First-principles data

At the r²SCAN level, Ga2AlPBi2 (I-4m2) shows a calculated bandgap of 0.00 eV.
According to HSE06+D3(BJ), ZrPtS4 (Cm) (remark: doubtful) has a calculated bandgap of 0.25 eV.
According to r2SCAN+SOC, YPS (C2/m) (lattice parameters set to Sc2Si2O7 values) has a calculated bandgap of 5.89 eV.
At the PBEsol+SOC level, TaMnRh2 (P4/mmm) shows a calculated bandgap of 0.00 eV.
At the HSE level, SnGe7 (Pmm2) (remark: doubtful) shows a calculated bandgap of 0.22 eV. Experiment gives SnGe7 (alloy, Fd-3m) a band gap of 0.49 eV (film, 4 K, photoluminescence peak).
At the WC level, Fe6SiGe2 (P-62m) shows a calculated bandgap of 0.00 eV.
According to vdW-DF3-opt1, Ba4ZnAu (P4/mmm) has a calculated bandgap of 0.00 eV.
At the HSE level, Li2BaSrSb2 (P-4m2) shows a calculated bandgap of 2.06 eV.